When orthorhombic ordered In0.5Al0.5As0.5P0.5 (Pmm2, no. 25) (+2% [100] uniaxial strain) is calculated with PET-OMAD-S (machine-learned potential), the average volume per atom is 24 Å^3/atom.
When Pb2SnZrO6 (P4/mmm) is calculated with PBEsol, the average volume per atom is 14 Å^3/atom.
When tetragonal MnFe3Ni4 (I4/mmm, no. 139) (+1.5% [001] uniaxial strain) is calculated with MEAM (force field), the average volume per atom is 12 Å^3/atom.
We ran PET-MAD-S 1.6+D3(BJ) (machine-learned potential) on trigonal YInN2 (P-3m1, no. 164) and found that its average volume per atom is 13 Å^3/atom.
When Al3AsSb2 (Imm2) is calculated with revPBE, the average volume per atom is 28 Å^3/atom.
When trigonal ordered Si0.0625Ge0.9375 (P3m1, no. 156) is calculated with LDA, the average volume per atom is 22 Å^3/atom.
When tetragonal Cu3Ni (I4/mmm, no. 139) (-1% [100] uniaxial strain) is calculated with MEAM (force field), the average volume per atom is 12 Å^3/atom.
When trigonal Te (P3121) is calculated with LDA, the average volume per atom is 32 Å^3/atom. As measured, it has a volume of 33.77 Å³/atom (diffraction).
We ran r²SCAN+D3(BJ) on orthorhombic CuSe and found that its average volume per atom is 19 Å^3/atom. When CuSe (P63/mmc) is measured, the volume is 19.31 Å³/atom (diffraction).
When trigonal Ge2Ga2O5 (P-3m1, no. 164) is calculated with LDA, the average volume per atom is 11 Å^3/atom.
We ran PET-MAD-S 1.6 (machine-learned potential) on CuAu-ordered GaAlN2 (P-4m2) and found that its average volume per atom is 11 Å^3/atom.
When cubic perovskite CsSrF3 is calculated with r²SCAN+D3(BJ), the average volume per atom is 21 Å^3/atom.